DFT results

Within PBEsol, PbSiCSn (Pmm2) is found to have a volume of 21.1 Å³/atom. Within PBEsol, CoPtAl₂ (P2₁) (-0.75% [100] uniaxial strain) is found to have a longest distance from Co to its first shell of neighbours of 2.930 Å and a mean transverse strain of 0.228 %. VAg₂ (Cmcm) was studied in MACE-MPA-0 (machine-learned potential), where its bulk modulus equals 85 GPa. TiPt₂SSe₅ (Cm) was studied in HSE06+D3, where its density equals 7.469 g/cm³, its mean distance to the nearest neighbour equals 2.453 Å, its lattice constant a equals 18.29 Å, its lattice constant b equals 3.613 Å, its lattice constant c equals 5.821 Å and its β of the conventional cell equals 91.01 °. VCo₃ (P6₃/mmc) (-2% (10-10) biaxial strain) was studied in r²SCAN, where its lattice constant c equals 11.76 Å, its density equals 9.256 g/cm³, its mean distance to the nearest neighbour equals 2.392 Å, its shortest distance from V to its first shell of neighbours equals 2.390 Å, its longest distance from V to its first shell of neighbours equals 2.476 Å and its strain normal to the (10-10) plane equals 1.312 %. When unstrained VCo3 (P63/mmc) is measured, a = 5.032, c = 12.27 Å (diffraction). Within PBEsol, CsLiInBi (R3m) is found to have a density of 5.335 g/cm³, a mean distance to the nearest neighbour of 3.137 Å, a lattice constant a of 4.820 Å, a lattice constant c of 21.51 Å and a mean distance from the Li site to its 6 nearest neighbours of 2.928 Å. Li2SnS2Se (Cmc21) was studied in PBEsol, where its electron effective mass equals 0.40 m_e. Within LDA, Hg₃SnS₄ (Pm-3m) is found to have a volume of 20.2 Å³/atom. AgZnInTe₃ (Cm) was studied in PBE0-1/3, where its calculated smallest direct gap equals 2.049 eV. Within PBEsol, UPt₂In (I4/mmm) (+3% (001) biaxial strain) is found to have a strain normal to the (001) plane of -3.459 %. RuSn₂ (I4/mcm) was studied in r²SCAN, where its lattice constant a equals 6.388 Å, its lattice constant c equals 5.771 Å, its density equals 9.548 g/cm³, its mean distance to the nearest neighbour equals 2.792 Å, its shortest distance from Ru to its first shell of neighbours equals 2.792 Å and its longest distance from Ru to its first shell of neighbours equals 2.885 Å. When it is measured, a = 6.389, c = 5.693 Å (diffraction). Cs₂IrF₆ (Fm-3m) (+1% (111) biaxial strain) was studied in r²SCAN, where its calculated band gap equals 0.00 eV.